First-principles data

At the DFT (r2SCAN) level, ordered In<sub>0.5</sub>Ga<sub>0.5</sub>Se<sub>0.25</sub>Te<sub>0.75</sub> [Fmm2, orthorhombic] shows an enthalpy of formation of -0.29 eV per atom. At the AM05 level, Hf3Zr2N5 [C2/m] (remark: doubtful: it includes the strain energy of another functional's geometry) shows an enthalpy of formation of -2.07 eV per atom. According to PET-OMat-S (machine-learned potential), Zn2GeSiN4 [Pc] has an enthalpy of formation of -0.54 eV per atom. At the DFT-PBE level, In<sub>2</sub>AsN [Cm, monoclinic] (remark: doubtful: it includes the strain energy of another functional's geometry) shows an enthalpy of formation of 0.04 eV per atom. According to PW91, SrWO<sub>2</sub>Se [P4/mmm, tetragonal] (remark: doubtful: it includes the strain energy of another functional's geometry) has an enthalpy of formation of -1.64 eV per atom. According to DFT (LDA), ZrNb<sub>3</sub>Si<sub>4</sub> [Pmm2, orthorhombic] has an enthalpy of formation of -0.44 eV per atom. At the DFT (r2SCAN) level, TaSiC<sub>2</sub> [P6<sub>3</sub>mc, hexagonal] (remark: doubtful: it includes the strain energy of another functional's geometry) shows an enthalpy of formation of -0.01 eV per atom. At the DFT (r2SCAN) level, MgSnAs<sub>2</sub> [P3m1, trigonal] shows an enthalpy of formation of -0.35 eV per atom. According to PET-OMAD-S (machine-learned potential), Sc2TaNbN4 [P-6m2] (P-6m2 order with 20% unlike pairs) has an enthalpy of formation of -1.70 eV per atom. In experiments on CsPbI3 (Pnma), the formation enthalpy is -538.9 kJ/mol (solution calorimetry in DMSO). At the SevenNet-l3i5 (machine-learned potential) level, cubic perovskite CsPbI<sub>3</sub> shows an enthalpy of formation of -1.12 eV per atom. At the SevenNet-0 (machine-learned potential) level, NbTiSiGe [Pm] shows an enthalpy of formation of -0.63 eV per atom. Experiment gives HgO (yellow, orthorhombic, Pnma) a formation enthalpy of -90.83 kJ/mol (298 K). According to DFT (LDA), NaCl-type HgO has an enthalpy of formation of -0.68 eV per atom. At the MACE-MPA-0+D3(BJ) (machine-learned potential) level, ordered YGa<sub>0.5</sub>Al<sub>0.5</sub>N<sub>2</sub> [Imma, orthorhombic] (Imma-ordered, unlike-pair fraction 46%) shows an enthalpy of formation of -1.18 eV per atom. At the SCAN level, InGaSbAs [R3m] (remark: doubtful: it includes the strain energy of another functional's geometry) shows an enthalpy of formation of -0.17 eV per atom. At the PET-MAD-S 1.6 (machine-learned potential) level, Pb<sub>2</sub>SnTiS<sub>6</sub> [Pm, monoclinic] (remark: doubtful: it includes the strain energy of another functional's geometry) shows an enthalpy of formation of -0.77 eV per atom. At the DFT-PBE level, LiAgO [R3m, rhombohedral] shows an enthalpy of formation of -0.81 eV per atom. According to DFT (LDA), Ga3Te2S [P-3m1] (P-3m1 order with 17% unlike pairs) (remark: doubtful: it includes the strain energy of another functional's geometry) has an enthalpy of formation of -0.27 eV per atom. At the PET-OMat-S (machine-learned potential) level, ZnMnTe2 [P-3m1] (remark: not the ground state) shows an enthalpy of formation of -0.14 eV per atom. At the DFT (r2SCAN) level, TaHf<sub>5</sub>CN<sub>5</sub> [P3m1, trigonal] shows an enthalpy of formation of -1.63 eV per atom. According to DFT (LDA), ordered Hf<sub>0.8</sub>Ti<sub>0.2</sub>C [Immm, orthorhombic] (remark: doubtful: it includes the strain energy of another functional's geometry) has an enthalpy of formation of -0.97 eV per atom. According to SevenNet-0 (machine-learned potential), LaLuTi2O6 [I-42m] has an enthalpy of formation of -3.20 eV per atom. At the r²SCAN+rVV10 level, Hf<sub>3</sub>V<sub>3</sub>C<sub>4</sub> [P3m1, trigonal] (remark: doubtful: it includes the strain energy of another functional's geometry) shows an enthalpy of formation of -0.61 eV per atom. At the DFT-PBEsol level, Na<sub>2</sub>Mg<sub>2</sub>CTe [Pmm2, orthorhombic] shows an enthalpy of formation of 0.09 eV per atom. At the DFT-PBE level, antiperovskite Ag<sub>3</sub>SI [Pm-3m, cubic] shows an enthalpy of formation of -0.08 eV per atom. When NaNbO3 (Pbcm) is measured, the formation enthalpy is -1315.9 kJ/mol (298 K). According to DFT-PBEsol, NaNbO<sub>3</sub> [R3c, rhombohedral] has an enthalpy of formation of -2.61 eV per atom. Experiment gives HfSi (Pnma) a formation enthalpy of -34 kcal/mol (298 K, listed as formation energy). At the DFT-PBE level, HfSi [P6<sub>3</sub>/mmc, hexagonal] (initial structure: wurtzite) shows an enthalpy of formation of -0.15 eV per atom. According to PET-OMat-S (machine-learned potential), CoNi7Si3Ge [Pm] has an enthalpy of formation of -0.47 eV per atom. According to PBE+D3(BJ), PtMoS2Te2 [P-6m2] has an enthalpy of formation of -0.08 eV per atom. Experiment gives Ta2O5 (phase not stated) a formation enthalpy of -2090 kJ/mol (298 K). At the DFT-PBE level, Ta<sub>2</sub>O<sub>5</sub> [Pmmn, orthorhombic] (remark: doubtful: it includes the strain energy of another functional's geometry) shows an enthalpy of formation of -2.80 eV per atom. When CoPt (P4/mmm) is measured, the formation enthalpy is -25 kJ/mol (thermochemical compilation). According to PET-OMat-S (machine-learned potential), CoPt [Pm-3m, cubic] has an enthalpy of formation of 0.07 eV per atom. According to DFT-PBE, Mo2S3Se [P3m1] (remark: doubtful: it includes the strain energy of another functional's geometry) has an enthalpy of formation of -0.85 eV per atom. At the DFT-PBEsol level, Ti2SnMoS8 [C2/m] shows an enthalpy of formation of -0.89 eV per atom.